Calculated properties

Q: What does DFT (r2SCAN) give for Cd4La (I4/mmm) (applied [100]–[001] shear of +3.6%)?
A: The calculated band gap is 0.0 eV.

Task: estimate the r2SCAN+D3(BJ) result for alpha-lithium aluminate (R-3m) (under biaxial strain of +0.75% in the (0001) plane).
Answer: calculated band gap 7.2 eV

Task: estimate the DFT (r2SCAN) result for Rb12IClBr10 (C2/m) (at 3 GPa).
Answer: calculated band gap 5.0 eV

Task: estimate the B3LYP result for AlGa2As3 (P3m1).
Answer: calculated band gap 1.9 eV

Experiment gives CdS (P63mc) a band gap of 2.42 eV.
Q: What does HSE06@PBE give for wurtzite CdS (P63mc)?
A: The calculated band gap is 2.0 eV.

Task: estimate the DFT-PBEsol result for LaLi3 (Fm-3m).
Answer: calculated band gap 0.0 eV

Experimentally, YNbO4 (monoclinic fergusonite, C2/c) has a band gap of 4.56 eV (powder, 300 K, diffuse reflectance).
Q: What does DFT-PBE give for yttrium niobate (P2_1/c)?
A: The calculated band gap is 2.2 eV.

Q: What does hybrid DFT (HSE06) give for VAgKF6 (F-43m)?
A: The calculated band gap is 0.8 eV.

Task: estimate the DFT-PBE result for Ta2Mn2O7 (Fd-3m) (antiferromagnetic order between adjacent (001) planes).
Answer: calculated band gap 1.6 eV

Q: What does DFT-PBE give for BiSn (I-4m2)?
A: The calculated band gap is 0.0 eV.

Task: estimate the rev-vdW-DF2 result for Sb2RuCoO6 (P4mm).
Answer: calculated band gap 0.0 eV

Q: What does mBJ give for ZrHfCaBaO6 (I-4) ((100) plane strained biaxially by +1%, remaining dimensions unchanged)?
A: The calculated band gap is 4.9 eV.

Task: estimate the GFN1-xTB (tight binding) result for ordered WS0.5Se1.5 (P-6m2).
Answer: calculated band gap 0.7 eV

When CaTiO3 (Pnma) is measured, the band gap is 3.4 eV.
Task: estimate the DFT (r2SCAN) result for CaTiO3 (Cmcm).
Answer: calculated band gap 2.6 eV

Experiment gives unstrained HfO2 (amorphous) a band gap of 5.7 eV (electron energy loss spectroscopy).
Q: What does HSE06@PBE give for tetragonal hafnium oxide (applied [001]–[100] shear of +1.5%)?
A: The calculated band gap is 6.5 eV.

Q: What does HSEsol give for HfTi2VO8 (Pm) (+2.4% uniaxial strain along [100], other dimensions held) (remark: doubtful: the k-points may have missed a band edge, or a crossing of bands)?
A: The calculated band gap is 2.8 eV.

Task: estimate the DFT-PBEsol result for ordered NiGe0.5Si0.5 (Pmc2_1) (under biaxial strain of -1.5% in the (001) plane).
Answer: calculated band gap 0.0 eV

Q: What does GW (G0W0 from PBE) give for rhombohedral sodium hexafluoroarsenate (R-3)?
A: The calculated band gap is 9.4 eV.

Task: estimate the DFT (LDA) result for Ta4Si3Ge (Pmmm).
Answer: calculated band gap 0.0 eV

Q: What does HSE06@PBE give for cesium silver indium chloride double perovskite (+2% axial strain along [111] at fixed cross-section)?
A: The calculated band gap is 2.3 eV.

Measurements on ScNbO4 (P2/c) find a band gap of 4.8 eV (monoclinic wolframite-type, powder, UV-vis diffuse reflectance).
Q: What does PBE+D2 give for wolframite-type scandium niobate?
A: The calculated band gap is 3.6 eV.

Q: What does DFT-PBEsol give for WTa3O8 (Immm) (at 20 GPa)?
A: The calculated band gap is 0.0 eV.

Task: estimate the revPBE result for PbPd2ZrCa (Cmmm).
Answer: calculated band gap 0.0 eV

Q: What does DFT-PBE give for ordered Sn0.25Ge0.5Si0.25 (Cm) (50% unlike-species pairs, Cm ordering)?
A: The calculated band gap is 0.0 eV.